Computed values

DFT-LDA run on magnesium sesquicarbide (Mg2C3) (Pnnm), (100) surface plane, 10.5 Å thick finished: electron affinity = 3.45 eV
GGA-PBEsol run on wurtzite-stannite Cu2MgSiS4, Mo_Si defect, 1 out of 4 finished: substitution energy = 1.87 eV
HSE06 hybrid DFT run on Ti3CrAl2C2 (P3m1), neutral Ti vacancy (site 1 of 3), 32-atom cell, from the pure elements (remark: doubtful: it includes the strain energy of another functional's geometry) finished: formation energy = 3.08 eV
r2SCAN meta-GGA run on Heusler GaMnCo2 finished: lattice constant a = 5.677 Å, density = 8.803 g/cm³, mean distance to the nearest neighbour = 2.458 Å, mean distance from Mn to its 8 nearest neighbours = 2.458 Å [lab value: a = 5.77 Å (L21 full Heusler, 300 K, powder XRD)]
HISS run on TiHfSe4 (Imma), (110) surface plane, 5.2 Å thick finished: electron affinity = 4.51 eV
AM05 run on MoNb2Ta3 (Cmmm) finished: density of states within about 0.4 eV of the Fermi level = 1.168 states/eV per atom
r2SCAN+D3(BJ)-ATM run on GaInS2 (P21/m), (100) surface plane, 12.7 Å thick finished: ionization potential = 5.26 eV
PET-OMat-S (machine-learned potential) run on Co3AlMo2Ti6 (Cmmm) finished: shear modulus (Hill average) = 54.33 GPa, Young's modulus (Hill average) = 145.5 GPa, highest zone-centre vibration of the computed cell = 360.4 cm⁻¹, energy of mixing from Ti3MoAl2 and Ti3MoCo2 in the Cmmm structure = 35.58 meV/atom, Poisson's ratio (Hill average) = 0.339, longitudinal speed of sound in a polycrystal = 5.864 km/s
GGA-PBEsol run on Ga8Cu4Y (C2/m), C_i^0 defect, 26-atom simulation cell finished: density of states within about 0.4 eV of the Fermi level = 0.274 states/eV per atom
PET-OMAD-S (machine-learned potential) run on WVC2 (P4/mmm) finished: volume = 9.6 Å³ per atom
r2SCAN meta-GGA run on barium orthothiophosphate (Ba3P2S8) (P-3m1) finished: onset of strong absorption (10 per μm) = 3.788 eV, reflectance at 589 nm = 17.03 %, refractive index at 589 nm = 2.405, extinction coefficient at 589 nm = 0.000, refractive index at 193 nm = 2.288, extinction coefficient at 193 nm = 1.703
r2SCAN meta-GGA run on Cu3Sn (I4/mmm) finished: density of states within about 0.4 eV of the Fermi level = 0.253 states/eV per atom
GGA-PBEsol run on ZnZr2C (Cmcm) finished: formation energy = -0.66 eV per atom
GGA-PBEsol run on Zr2NbIn, (110) film, about 12 Å thick, with Pb for the outermost In finished: mean distance to the nearest neighbour = 2.901 Å, height between the outermost atoms = 10.78 Å, distance from a replaced site to the nearest atom of the rest of the film = 3.078 Å
GGA-PBEsol run on Bi2CdRa2 (Ibam), Cd_i^0 defect, 30 atoms per supercell, pure elements as reference (remark: doubtful: it relaxed to a cell whose proportions differ from the given one's by over 8%) finished: formation energy = 0.66 eV
r2SCAN meta-GGA run on PtCo5Mn6 (Immm), V_Co^0 defect (site 2 of 3), 24 atoms per supercell, pure elements as reference finished: formation energy = 2.47 eV